First-principles data

Ta3V6C6F (space group P-31m, trigonal), without spin polarization
functional: r²SCAN
V/N: 10.8 Å³ per atom

Zr32IrTe31 (space group Cm, monoclinic)
functional: r²SCAN
V/N: 24.7 Å³ per atom

Hg2Mo2O7 (space group P-1, triclinic)
functional: r²SCAN
V/N: 15.1 Å³ per atom

CrSe2 (space group P-3m1, trigonal)
functional: r2SCAN+rVV10
V/N: 20.3 Å³ per atom

Si54O (space group R-3m, rhombohedral), without spin polarization
functional: r²SCAN
V/N: 20.1 Å³ per atom

PrScGe (space group I4/mmm)
functional: r²SCAN
V/N: 25.3 Å³ per atom

NaScGe2O6 (space group C2/c)
functional: r2SCAN+rVV10
V/N: 12.3 Å³ per atom
experiment: volume = 12.38 Å³/atom (293 K, diffraction)

double perovskite Ba2NiMoO6
functional: r2SCAN+U
V/N: 13.1 Å³ per atom
experiment: volume = 13.03 Å³/atom (diffraction)